First-principles data

formula & space group & functional & computed lowest direct bandgap [eV] & measured \\
\hline
wurtzite cadmium oxide & - & r2SCAN & 0.16 & CdO (Fm-3m): smallest direct gap = 2.28 eV (100 K, thermoreflectance) \\
LiMg4Be6AlH24 & Cm & HSE06 & 5.57 & - \\